[DD-r²SCANH] SnI2 [P3m1]: calculated E_g^dir = 2.721 eV [measured: SnI2 (layered 2H-PbI2 type (1T) monolayer, P-3m1): band gap 2.94 eV (monolayer, film, scanning tunnelling spectroscopy)]
[SCAN] TiRhPtAl [I-4m2], lattice parameters set to TiCoPtAl values (remark: doubtful: the average over energy may be far from the value at the Fermi level itself, and can even change the other way): density of states within about 0.2 eV of the Fermi energy = 0.261 states/eV per atom
[WC] antiperovskite Sc3SnC: density of states within about 0.4 eV of the Fermi energy = 0.474 states/eV per atom
[PET-OMat-S (machine-learned potential)] La3YAl8 [P3m1]: incompressibility = 67 GPa
[r2SCAN meta-GGA] LiB [P63/mmc] (remark: without LO-TO splitting): ω_max(Γ) = 1393 1/cm
[r2SCAN meta-GGA] ZrVW2N2 [Amm2], lattice parameters set to ZrTiW2N2 values: average nearest-neighbor distance = 2.038 Å, average V-site bond length (3 nearest neighbors) = 2.021 Å
[DFT (PBEsol)] MgCd2Hg2S5 [Imm2] (remark: doubtful): orientationally averaged electronic relative permittivity ε_r,∞ = 7.522, average lattice thermal conductivity at room temperature = 1.962 W/m-K, lattice thermal conductivity (κ_xx + κ_yy + κ_zz)/3 at room temperature with one isotope per element = 1.994 W/m-K, zero-frequency electronic refractive index (directional average) = 2.743
[HSE06 hybrid DFT] HgZn3TeSe3 [Pm]: lowest q = 0 optical phonon frequency ν_opt (minus sign if imaginary) = 32.37 1/cm